DFT results

compound, space group, case, functional, remark, result, measured
In2GaAlO6, R3, "neutral In vacancy (site 1 of 2), 40-atom cell", DFT (PBE), -, mean outward shift of the defect site's first shell of neighbours 0.141 Å; largest shift of a host atom 0.332 Å, -
iron nickel boride (FeNiB2), "Pmc21, orthorhombic", "(010) face, d_slab = 7.8 Å", DFT (PBEsol), -, mean distance to the nearest neighbour 1.908 Å; distance between the film's outermost nuclei 6.675 Å; shortest distance between two atoms 1.693 Å, -
Al5PAs4, R3m, -, DFT (PBE), -, bulk modulus 70 GPa, -
NiCoO2, R-3m, -, DFT (PBEsol), -, lattice constant a 2.780 Å; lattice constant c 16.69 Å; density 6.671 g/cm³; mean distance to the nearest neighbour 1.820 Å; shortest distance between two atoms 1.800 Å, -
hexagonal WSi2(11-20) surface, -, d_slab = 9.9 Å, optB88-vdW, doubtful: it includes the strain energy of another functional's geometry, surface energy 1.92 J/m2, -
tetragonal BaSnF4, -, "In on the Sn site, on 1 of 4 sublattice sites", DFT (LDA), -, net spin moment of the cell 1 μB; largest spin moment on one atom 0.255 μB, -
GeSb2Se2Te2, R3m, "sheet, 1 layer", optB86b-vdW, -, formation energy -0.12 eV/atom, -
simple cubic Si, -, -, DFT (r2SCAN), -, lattice constant a 2.522 Å; density 2.906 g/cm³; mean distance to the nearest neighbour 2.522 Å; mean distance from Si to its 6 nearest neighbours 2.522 Å, "Si (diamond cubic, Fd-3m): density = 2.329 g/cm³ (298 K)"
wurtzite MgTe, "P63mc, hexagonal", "neutral interstitial H atom, 36 atoms per supercell", DFT (PBEsol), doubtful, net spin moment of the cell 0.009 μB; largest spin moment on one atom 0.001 μB, -
rhombohedral Sb2Te3, "R-3m, rhombohedral", at a (0001) biaxial strain of +3%, PBE0@PBE, doubtful, calculated gap between filled and empty levels 0.626 eV, -
ordered W0.5Mo0.5Se2, "P-6m2, hexagonal", "neutral Mo on the Se site (next to 3 W), 24 atoms per supercell", DFT (PBEsol), -, net spin moment of the cell 2 μB; largest spin moment on one atom 1.409 μB, -
β-Ga2O3(100) surface, -, d_slab = 6.0 Å, PBE+D3, -, ionization energy 7.04 eV, -
sodium platinum oxide (Na4PtO4), "I4/m, tetragonal", -, DFT (r2SCAN), "doubtful: a missing or small moment may come from starting with too little spin, or none", calculated band gap 0.00 eV, -
niobium selenide (NbSe2), -, "neutral vacant Se site in a sheet, 36 atoms per supercell", DFT (PBE), doubtful, work function 5.01 eV, -
Ge6SiC, "P3m1, trigonal", "In on the Ge site (site 3 of 6), on 1 of 24 sublattice sites", MACE-MPA-0 (machine-learned potential), -, substitution energy 0.94 eV, -
ordered Sn0.5Ge0.25Si0.25O2, "Cmmm, orthorhombic", "Al on the Sn site, on 1 of 4 sublattice sites", DFT (r2SCAN), -, lattice constant a 6.279 Å; lattice constant b 6.446 Å; lattice constant c 5.898 Å; mean distance from the doped site to its 6 nearest neighbours 1.926 Å; change in volume per atom -3.326 %, -
rhombohedral Bi2Se3, R-3m, "sheet, 2 layers", r2SCAN+D3(BJ), -, ionization energy 5.87 eV, -
β-GaS, P63/mmc, "sheet, 4 layers", PBE+D3(BJ), -, ionization energy 5.69 eV, GaS (P63/mmc): ionisation energy = 6.5 eV (ultraviolet photoemission in ultrahigh vacuum)
ordered Ta0.75Nb0.25P, "C2, monoclinic", -, DFT (PBEsol), doubtful, shear modulus (Hill average) 121.5 GPa; Young's modulus (Hill average) 306.6 GPa; Poisson's ratio (Hill average) 0.262; longitudinal speed of sound in a polycrystal 6.081 km/s; transverse speed of sound in a polycrystal 3.453 km/s; elastic Debye temperature 458.6 K, -
titanium vanadium silicide (TiVSi4), "P21/m, monoclinic", "W on the vanadium site, on 1 of 4 sublattice sites", PET-OMat-S (machine-learned potential), -, substitution energy 0.93 eV, -
MnP-type CrP, "Pnma, orthorhombic", -, DFT (r2SCAN), doubtful: it includes the strain energy of another functional's geometry, formation energy -0.41 eV/atom, formation enthalpy = -106.7 kJ/mol (298 K)
BaSrNb2O6, P4/mmm, "neutral O vacancy (6-fold site), 30-atom cell", DFT (PBE), -, density of states within about 0.4 eV of the Fermi level 0.294 states/eV per atom, -
lead tin sulfide (PbSnS2), "Amm2, orthorhombic", "(010) face, d_slab = 10.2 Å", HSE06@PBE, doubtful, calculated smallest direct gap 1.643 eV, -
ZrTiSnSe6, -, sheet, DFT (r2SCAN), -, electron affinity 5.42 eV, -